Calculated properties

* trigonal ordered Na0.75Li0.25S (No. 156), -2% biaxial strain in the (0001) plane: PBEsol+D3(BJ) atomic volume 18.7 Å3/atom
* hexagonal silicon carbide (No. 187): GGA-PBE ΔE_f 1.04 eV atom⁻¹ [experiment: SiC (phase not stated): formation enthalpy -65.3 kJ/mol (298 K)]
* rhombohedral Hf5C4N (No. 166), +2.4% biaxial strain in the (0001) plane: r²SCAN out-of-plane strain ε_⊥ for the (0001) orientation -1.133 %
* W3ZrSe8 (P-6m2): GFN1-xTB (tight binding) (remark: without LO-TO splitting) highest Γ-point phonon frequency 299 cm⁻¹
* hexagonal ordered InSe0.5S0.5 (No. 187): PBE+D3(BJ) ΔE_f -0.53 eV atom⁻¹
* orthorhombic In3AsSb2 (No. 44), at 1 GPa: GGA-PBEsol (remark: without LO-TO splitting) highest Γ-point phonon frequency 215 cm⁻¹
* trigonal In2BP2As (No. 156): r²SCAN DOS near E_F (about ±0.2 eV) 0.047 states/eV per atom, Voigt–Reuss–Hill shear modulus 20.15 GPa, isotropic Young's modulus in the Voigt–Reuss–Hill (VRH) scheme 55.39 GPa, C11 84.17 GPa, C12 70.25 GPa, C13 45.65 GPa
* trigonal AuAlSe2 (No. 164): r²SCAN frequency of the lowest Γ-point optical mode (negative values denote imaginary frequencies) -54.52 cm⁻¹
* IrPtNi2Si4 (Pm): TPSS DOS near E_F (about ±0.2 eV) 0.236 states/eV per atom
* rhombohedral LaLuSc2O6 (No. 146): MACE-MPA-0 (machine-learned potential) Voigt–Reuss–Hill shear modulus 57.00 GPa, isotropic Young's modulus in the Voigt–Reuss–Hill (VRH) scheme 146.5 GPa, C11 243.6 GPa, C12 104.1 GPa, C13 51.19 GPa, C33 162.7 GPa
* RuCo2Si6 (P-3m1): PET-OMat-S (machine-learned potential) atomic volume 13.6 Å3/atom
* orthorhombic SnPbGe2 (No. 25): GGA-PBE DOS near E_F (about ±0.2 eV) 0.220 states/eV per atom, ⟨v_F⟩ 5.387 10⁵ m/s
* SnSrTi2O6 (Amm2): MACE-MPA-0 (machine-learned potential) frequency of the lowest Γ-point optical mode (negative values denote imaginary frequencies) 88.66 cm⁻¹
* double perovskite Cs2AgAsBr6: PET-OMat-S (machine-learned potential) K_0 24 GPa
* cubic Li2AgBi (No. 225), on the lattice of Li2AgSn: GGA-PBEsol average distance from each atom to its closest neighbor 2.784 angstrom, ⟨d_NN⟩ (Bi site, 8-fold coordination) 2.784 angstrom
* alpha-gallium oxide (No. 167), -1% biaxial strain in the (0001) plane: PET-OMat-S (machine-learned potential) frequency of the lowest Γ-point optical mode (negative values denote imaginary frequencies) 138.6 cm⁻¹
* tetragonal AuInO2 (No. 99): PBE+D3(BJ) atomic volume 14.1 Å3/atom
* B1 zinc oxide: GGA-PBE atomic volume 10.2 Å3/atom [experiment: ZnO (P63mc): volume 11.90 Å³/atom (293 K, diffraction)]
* cubic vanadium monohydride (No. 225), on the lattice of NiH: r²SCAN (remark: without LO-TO splitting) highest Γ-point phonon frequency 1399 cm⁻¹
* trigonal B4N3As (No. 156): PET-OMAD-S (machine-learned potential) atomic volume 7.5 Å3/atom
* GaAl2As3 (Imm2), -1.2% uniaxial strain along [100]: GGA-PBEsol unit cell dimension a 3.978 angstrom, unit-cell parameter b 12.07 angstrom, cell parameter along the c axis 5.712 angstrom, volumetric mass density 4.220 g cm⁻³, average distance from each atom to its closest neighbor 2.454 angstrom, minimum distance from Ga to its nearest neighbors 2.458 angstrom
* VCrCl6, nanosheet: GGA-PBEsol unit cell dimension a 5.977 angstrom, average distance from each atom to its closest neighbor 2.329 angstrom, separation of the outermost nuclei along the surface normal 2.663 angstrom
* CdHg2ZnS4 (Amm2), +3% biaxial strain in the (100) plane: GGA-PBEsol strain energy 12.74 meV/atom, avg. in-plane stress (+ = tension) 2.966 GPa
* Pt3Te2, nanosheet, -2% biaxial strain in its plane: revPBE (remark: doubtful) DOS near E_F (about ±0.2 eV) 0.348 states/eV per atom
* monoclinic WMo3S5Se3 (No. 6), +2% uniaxial strain along [010]: PBE+D3(BJ) static relative permittivity 13.4
* cubic CsSnBr3 (Pm-3m), +1% biaxial strain in the (110) plane: GLLB-SC (remark: doubtful: the result may have an error that comes from the set-up or the analysis) m_e* 0.18 m_0
* tetragonal BaSrNbTiO6 (No. 99), -2.4% biaxial strain in the (001) plane: GGA-PBEsol DOS near E_F (about ±0.2 eV) 0.187 states/eV per atom, strain energy 20.33 meV/atom, avg. in-plane stress (+ = tension) -10.83 GPa
* C5Si9 (R3m): rSCAN DOS near E_F (about ±0.4 eV) 0.209 states/eV per atom
* trigonal PbMgSe2 (No. 156): GGA-PBE frequency of the lowest Γ-point optical mode (negative values denote imaginary frequencies) 25.06 cm⁻¹
* rhombohedral Ti8C5 (No. 166): MACE-MPA-0 (machine-learned potential) atomic volume 12.4 Å3/atom
* gallium arsenide, +4.5% shear strain between [110] and [001]: MACE-MPA-0 (machine-learned potential) (remark: without LO-TO splitting) highest Γ-point phonon frequency 251 cm⁻¹ [experiment: unstrained GaAs (F-43m): highest zone-centre phonon 267.5 cm⁻¹ (zone-centre TO phonon)]
* 3R-MoS2 (R3m), -1.5% biaxial strain in the (0001) plane: GFN1-xTB (tight binding) (remark: doubtful: it relaxed to a cell whose proportions differ from the given one's by over 8%) calculated minimum direct energy gap 1.561 eV